First-principles data

Calculations on HfSnO₄ [Pmmm] with GGA-PBEsol yield a volume of 12 Å³/atom. With GGA-PBEsol, we obtain for scheelite-type scandium vanadate [I4₁/a] a volume of 10 Å³/atom. Experiment gives ScVO4 (I41/amd) a volume of 11.72 Å³/atom (diffraction). Calculations on Zn₂Co₃Ta [P4/mmm] with GGA-PBEsol yield a volume of 12 Å³/atom. Calculations on PtLaAl [P4/nmm] with rVV10 yield a volume of 23 Å³/atom.